TiNiCu2, (010) surface slab, thickness ≈ 8 Å, indices referred to the ordered cell, Pt substituted for the outermost Cu | DFT-PBEsol (remark: doubtful: the cells may differ in a second way, such as a distortion that only some of them made, so their differences needn't come from the stated change) | mean NN distance 2.473 angstrom | thickness excluding van der Waals radii 6.168 angstrom | shortest interatomic distance between a substituted site and the remainder of the film 2.500 angstrom
Ga8Te3Se5 (#8), two-dimensional crystal, 1L | rVV10 (remark: doubtful) | E_vac − E_VBM 5.72 eV
Co2RhPd12 (#12) | hybrid DFT (HSE06) (remark: doubtful: it includes the strain energy of another functional's geometry) | E_mix (ref. RhPd4 and CoPd4, both R-3m) -37.15 meV atom⁻¹
Re2S3Se (#2), two-dimensional crystal, 1L | DFT (LDA) | E_vac − E_VBM 5.99 eV
Ag6InAl (#148) | DFT (r2SCAN) | a-axis length 7.726 angstrom | length of lattice vector c 8.475 angstrom
BaH2TeO2F4 (#31), Sb_{Te}, sublattice concentration 1/4 | DFT (r2SCAN) | net magnetic moment of the simulation cell (spin only) 1 μ_B | max. atomic spin moment m_s 0.193 μ_B
BiRhBr6 (#5), two-dimensional crystal, 2-layer | HSE06+D3 | calculated VBM–CBM gap 2.64 eV
(010) double perovskite La2CoPtO6 surface, 5.8 Å thick film | PBEsol+SOC | surface energy σ 0.92 J m⁻²
(100) Mg3Pt7 surface (#12), 13.9 Å thick film | r2SCAN+D3(BJ) | surface energy σ 2.00 J m⁻²
(101) Co5BSi2 surface (#140), 5.8 Å thick film | DFT-PBEsol | near-Fermi-level density of states (DOS, window half-width ≈ 0.2 eV) 1.022 states/eV per atom | spin polarization near the Fermi level -43.90 % | max. atomic spin moment m_s 1.027 μ_B
YGa5Al (#123), Ca_{Y}, 16.7% Ca-doped | DFT-PBEsol (remark: doubtful: the k-mesh, or the interpolation on it, may be too coarse) | near-Fermi-level density of states (DOS, window half-width ≈ 0.4 eV) 0.348 states/eV per atom
SrGd2Al2O7 (I4/mmm), neutral Gd vacancy, 48-atom cell | MVS | net magnetic moment of the simulation cell (spin only) 46 μ_B | max. atomic spin moment m_s 6.752 μ_B
Ti2CoNi (#38) | DFT-PBEsol | E_f -0.40 eV per atom
GdV6Sn6 (#191), Pb_{Sn} (6-fold site), sublattice concentration 1/18 | DFT (r2SCAN) | substitution energy 0.77 eV
RbHg2F5 (#71), neutral V_{Hg}, supercell size: 32 atoms | DFT (r2SCAN) | mean radial displacement of the defect's first coordination shell (positive outward) 0.221 angstrom | maximum host-atom displacement 0.373 angstrom
(100) Ag4Zn5 surface (#139), 8.2 Å thick film | DFT (LDA) | electron work function 4.00 eV
Cd8O2SeS5 (#6) | DFT-PBEsol | hole effective mass m_h* harmonically averaged over directions 0.248 mₑ | E_mix (ref. Cd4OS3 and Cd4OSe3, both Pmn21) 0.184 meV atom⁻¹
(110) Ni4Cu surface (#87), 7.8 Å thick film | PET-OMat-S (machine-learned potential) | surface energy σ 2.56 J m⁻²
Sn2PbCdS4 (#123) | BLYP | atomic volume 26.7 Å3/atom
L21 TaCo2Al | hybrid DFT (HSE06) | near-Fermi-level density of states (DOS, window half-width ≈ 0.2 eV) 0.144 states/eV per atom | spin polarization near the Fermi level 90.55 % | max. atomic spin moment m_s 1.364 μ_B; vs experimental value: ordered moment = 0.75 μB (for Co)
Tl2TiFCl4 (#123), neutral V_{F}, supercell size: 32 atoms | DFT (r2SCAN) | calculated largest energy gap near the Fermi level 1.594 eV | calculated E_gap (HOMO-LUMO) 0.342 eV
CdIn2GeO6 (#146), neutral V_{In} (site 1 of 2), supercell size: 40 atoms | DFT-PBEsol | net magnetic moment of the simulation cell (spin only) 2.999 μ_B | max. atomic spin moment m_s 0.404 μ_B
Hf2Ni3Cu4 (#12) | DFT (r2SCAN) | minimum distance between any two atoms 2.360 angstrom
NbAu2 (#139) | DFT (r2SCAN) (remark: doubtful) | near-Fermi-level density of states (DOS, window half-width ≈ 0.2 eV) 0.581 states/eV per atom | mean Fermi speed 7.179 10⁵ m/s
CdZn2S3 (#8) | DD-RSH-CAM | calculated largest energy gap near the Fermi level 3.484 eV | calculated E_gap (HOMO-LUMO) 3.484 eV
(001) VGa2Al8 surface (#2), 6.9 Å thick film | DFT (LDA) | near-Fermi-level density of states (DOS, window half-width ≈ 0.2 eV) 0.550 states/eV per atom
Co4AgSe8 (#216) | DFT-PBEsol (remark: without LO-TO splitting) | highest optical phonon frequency at Γ 275 cm-1
LiCu3Cl4 (#121) | DFT (r2SCAN) | hole effective mass m_h* harmonically averaged over directions 1.616 mₑ | median optical transition energy 8.783 eV
HfAuN (R-3m), (11-20) surface, 10.5 Å film | HISS | calculated minimum vertical band gap 0.794 eV
Ga4AlSb5 (#8), neutral V_{Ga} (site 3 of 4), supercell size: 30 atoms | DFT (r2SCAN) | net magnetic moment of the simulation cell (spin only) 1 μ_B | max. atomic spin moment m_s 0.120 μ_B
Sn2O3 (R-3) | hybrid DFT (HSE06) | calculated minimum vertical band gap 3.502 eV | hole effective mass m_h* harmonically averaged over directions 0.612 mₑ
Pd7Au (#225), Ni_{Pd} (next to 2 Au and 10 Pd), sublattice concentration 1/28 | DFT-PBEsol (remark: doubtful) | net magnetic moment of the simulation cell (spin only) 6.913 μ_B